Computed values

At the GGA-PBEsol level, the (100) facet of In3As2Sb (Imm2, No. 44) (8.9 Å thick layer) shows an electron affinity (EA) of 3.95 eV. According to r2SCAN meta-GGA, ordered In0.5Ga0.5Sb (P3m1, No. 156) (remark: doubtful) has a C44 of 21.61 GPa, a Hill-averaged Poisson ratio of 0.270, a polycrystalline longitudinal sound velocity of 3.818 km s⁻¹, a polycrystalline transverse sound velocity of 2.143 km s⁻¹ and a Debye temperature from elastic constants of 223.5 K. According to HSE06@PBE, a freestanding sheet of PbSn3O4 (P4mm, No. 99) (layer number N = 1) (remark: doubtful) has a VBM depth below vacuum of 5.38 eV. According to GGA-PBEsol, V_Si^{×} in HfTi2Si3C6 (P31m, No. 157) (supercell size: 36 atoms, reference: pure elements) (remark: doubtful: it includes the strain energy of another functional's geometry) has an E_form of 7.26 eV. At the PET-MAD-S 1.6+D3(BJ) (machine-learned potential) level, La6Ag2SiGeS14 (P3) shows an enthalpy of formation of -1.91 eV atom⁻¹. At the r2SCAN meta-GGA level, the (001) facet of orthorhombic TiNiSi (13.9 Å thick layer) shows a workfunction of 3.90 eV. According to DFT-LDA, the (11-20) surface of ferroelectric LiNbO3 (R3c) (7.7 Å film) has an electron affinity (EA) of 4.76 eV. In experiments on LiNbO3 (R3c), the electron affinity is 1.5 eV. According to HSE06@PBE, the (11-20) facet of Ba2PCl (R-3m, No. 166) (6.8 Å thick layer) has a calculated smallest direct gap of 1.291 eV. According to GGA-PBEsol, the (11-20) surface of NaCrS2 (P-3m1) (7.0 Å film) has a total magnetic moment per atom of 0.75 μB/atom. At the GGA-PBE level, the (11-20) surface of MnCu (R-3m) (7.7 Å film) (remark: not the ground state) shows a DOS within ~0.2 eV of EF of 0.807 states/eV per atom, a spin polarisation in the vicinity of the Fermi level of -44.44 % and a maximum site-projected spin moment of 3.816 Bohr magnetons. At the RPBE level, InGa5P5As (P3m1, No. 156) shows a calculated largest energy gap near the Fermi level of 0.990 eV and a calculated highest occupied to lowest unoccupied eigenvalue gap of 0.990 eV. At the DFT-LDA level, a sheet of Ge2SSe (P21/m) (1 layer) shows a VBM depth below vacuum of 4.95 eV. Experimentally, Ge2SSe (alloy, Pnma) has an ionisation energy of 5.6 eV (XPS). According to PET-MAD-S 1.6 (machine-learned potential), ordered Mg0.25Cd0.5Hg0.25Se (Cm, No. 8) has an enthalpy of formation of -0.81 eV atom⁻¹. At the GGA-PBE level, La_Gd^{×} in LaGdO3 (P3m1, No. 156) (30-atom supercell at +1% (0001) epitaxial strain) shows a mean outward displacement of first-shell atoms from the defect site of 0.058 Å and a maximum displacement of a host atom from its unrelaxed position of 0.064 Å. At the PBEsol+U level, V_Mo^{×} in ordered W0.5Mo0.5O3 (P4mm, No. 99) (supercell size: 32 atoms) (remark: doubtful: a missing or small moment may come from starting with too little spin, or none) shows a total magnetization of the cell of 0.001 Bohr magnetons and a maximum site-projected spin moment of 0.002 Bohr magnetons. According to PBEsol+D3(BJ), Li6Cl4IBr (Cmmm, No. 65) has a harmonic average of the effective mass of holes over crystal directions of 0.731 m_e, a shear modulus (VRH average) of 23.01 GPa, a VRH-averaged elastic modulus E of 56.34 GPa, a largest normal-mode wavenumber at the simulation cell's Brillouin-zone center of 420.5 cm⁻¹, a Hill-averaged Poisson ratio of 0.224 and a polycrystalline longitudinal sound velocity of 4.613 km s⁻¹.